Calculated properties

Ru5Ni (Cmmm) was studied in SevenNet-0 (machine-learned potential), where its volume equals 13.5 Å³ per atom. Within r2SCAN, Sn3Hg3Se5Te (P4mm) is found to have a DOS within ~0.4 eV of EF of 0.286 states/eV per atom. Within PBEsol, scheelite-type yttrium orthovanadate is found to have a volume of 11.6 Å³ per atom. Experiment gives YVO4 (I41/amd) a volume of 13.28 Å³/atom (diffraction). MgPtNiIn (F-43m) (at 2 GPa) was studied in PBEsol, where its DOS within ~0.2 eV of EF equals 0.503 states/eV per atom and its mean Fermi speed equals 6.760 10⁵ m/s. Within rev-vdW-DF2, Hf4ZrSe5Te5 (P3m1) is found to have a DOS within ~0.4 eV of EF of 0.263 states/eV per atom. SbBSe (R-3m) (ε_biax = +3% in the (0001) plane) was studied in r2SCAN, where its DOS within ~0.2 eV of EF equals 0.137 states/eV per atom. Within HSE06, VSe (vanadium monoselenide) (Cmcm) (ε_[010] = -1.5%, uniaxial) is found to have a max. atomic spin moment ms of 2.513 μB. Zr8NiPdGa2 (P422) was studied in HSE06, where its heat of formation equals -0.44 eV per atom. Within optB88-vdW, YHBrI (P-3m1) is found to have a bulk modulus of 33 GPa. Within vdW-DF2, IrPt (Pm-3m) is found to have a DOS within ~0.2 eV of EF of 1.685 states/eV per atom, a mean Fermi speed of 3.486 10⁵ m/s and an energy relative to the I41/amd phase of 233.7 meV/atom. Within AM05, LiCoO2 (lithium cobaltate) (P6_3/mmc) is found to have a bulk modulus of 161 GPa. As measured, LiCoO2 (R-3m) has a bulk modulus of 149.2 GPa. V4CrIr5 (P4/mmm) was studied in r2SCAN, where its DOS within ~0.2 eV of EF equals 1.013 states/eV per atom. Within MACE-MPA-0 (machine-learned potential), Cu4SnO5 (I4/m) is found to have a lowest zone-centre optic mode frequency (negative when imaginary) of -151.5 cm⁻¹. Within MS0, BaPb3S4 (P4/mmm) is found to have a direction-averaged hole mass mh (harmonic mean) of 0.172 m0. Mg2Hg2ZnTe5 (R3m) (R3m order with 12% unlike pairs) was studied in r2SCAN, where its volume equals 33.4 Å³ per atom. Within PBEsol, Co5Ni2Si2Ge2 (P3m1) (-1% uniaxial strain along [11-20]) is found to have a cell length a of 3.859 Å, a lattice parameter c of 9.727 Å, a calculated density of 8.191 g/cm3, a ⟨dNN⟩ of 2.307 Å, a minimum first-shell coordination distance d_min of Si of 2.228 Å and a longest center-to-vertex distance in the Si coordination polyhedron of 2.660 Å. MoAg (Pm-3m) was studied in r2SCAN, where its heat of formation equals 1.05 eV per atom. CoNi3SiGe (P3m1) was studied in LDA, where its heat of formation equals -0.38 eV per atom. IrRu8 (I4/mmm) was studied in LDA (remark: doubtful: it includes the strain energy of another functional's geometry), where its heat of formation equals 0.09 eV per atom. KNaSr2Cl6 (R3) was studied in PBEsol (remark: without LO-TO splitting), where its highest optical phonon frequency at Γ equals 226 cm⁻¹. Ni3Sn2Sb (Cmcm) was studied in r2SCAN, where its DOS within ~0.4 eV of EF equals 0.456 states/eV per atom. SrHgF4 (Cmcm) was studied in SOGGA, where its conduction-band effective mass equals 0.48 m0. Within PBEsol, MnP-type nickel germanide (ε_biax = +2% in the (001) plane) is found to have a volume of 13.3 Å³ per atom. In the lab, unstrained NiGe (Pnma) shows a volume of 13.40 Å³/atom (diffraction). In7Te (Fm-3m) (ε_[110] = -0.75%, uniaxial) was studied in MACE-MPA-0 (machine-learned potential), where its E(ε) − E(0) equals 0.056 meV/atom and its uniaxial stress (+ tensile, − compressive) equals -0.080 GPa.